* rhombohedral Au₃CsSbP (space group R3m): HSE06 formation energy -0.35 eV/atom
* tetragonal CrKS (space group P4/nmm): r²SCAN volume 22.1 Å³/atom
* BiCuSCl2 (space group Cmcm), gap: HSE06, wavelength: 1550, thickness: 500: PBE with spin-orbit coupling, by independent particles and with the shift to HSE06's gap, at 1550 nm refractive index at 1550 nm, if that lies below the direct gap with spin-orbit coupling 3.07, birefringence at 1550 nm, if that lies below the direct gap with spin-orbit coupling 0.336
* BaCrO2 (space group Cmcm): r²SCAN net magnetic moment 0.00 μB/atom
* Ca2LuNbO6 (space group P21/c): HSE06 calculated band gap 5.01 eV
* cubic BiAuLi₂ (space group F4̄3m): r2SCAN+rVV10 density 9.25 g/cm³, energy above competing phases 15 meV/atom, cohesive energy 2.85 eV/atom, states at Fermi level 0.10 per eV per atom
* Ba2Mn3FeAs4 (space group Pmma): r²SCAN formation energy -0.88 eV/atom
* hexagonal Mn₆LiSb₆ (space group P6̄2m): r²SCAN calculated band gap 0.00 eV
* trigonal Pd₃H₂ (space group P3̄m1), element: H: PBEsol mean binding energy of the H 0.37 eV per atom, swelling with the H, against the emptied crystal 11.1 %
* tetragonal AuNa₅O₂Te (space group P4/mmm): r²SCAN net magnetic moment 0.00 μB/atom
* AuNbI6 (space group C2/m): r2SCAN+rVV10 density 5.77 g/cm³, energy above competing phases 68 meV/atom, cohesive energy 2.75 eV/atom
* hexagonal Ga₂Mg (space group P6₃/mmc): PBE bulk modulus 49 GPa
* ThIrB (space group P212121): r²SCAN density 13.81 g/cm³, cohesive energy 7.17 eV/atom, states at Fermi level 0.197 per eV per atom
* Fe5O8 (space group C2): r²SCAN calculated least direct gap 0.76 eV
* P2H3Br3 (space group P-1): r2SCAN+D4 density 2.96 g/cm³, energy above competing phases 42 meV/atom
* orthorhombic AgNa₂P (space group Cmcm): r²SCAN net magnetic moment 0.00 μB/atom
* orthorhombic Cd₂AgI₇ (space group I2₁2₁2₁): PBE net magnetic moment 0.00 μB/atom
* CsRbAgF6 (space group I-4m2): r2SCANh calculated least direct gap 1.67 eV, density 4.22 g/cm³
* rhombohedral MnNi₄O₅ (space group R3̄m): r2SCAN+U net magnetic moment 0.00 μB/atom
* tetragonal GaCsO₂ (space group I4̄2d): PBEsol net magnetic moment 0.00 μB/atom
* ZrSe2I2 (space group C2/m): G₀W₀@r2SCAN (with r2SCAN's spin-orbit coupling added) calculated least direct gap by G0W0 with spin-orbit coupling 2.21 eV, calculated excess of the least direct gap over the band gap by G0W0 with spin-orbit coupling 0.05 eV
* defect chalcopyrite Al₂ZnSe₄: HSEsol volume 23.5 Å³/atom; vs measured: volume = 23.58 Å³/atom (diffraction)
* monoclinic LiB₃O₅ (space group C2): DD-r2SCANH calculated band gap 11.37 eV; vs measured: LiB3O5 (Pna21): band gap = 7.75 eV (298 K, direct)
* monoclinic RuPS (space group P2₁/c): r²SCAN volume 15.2 Å³/atom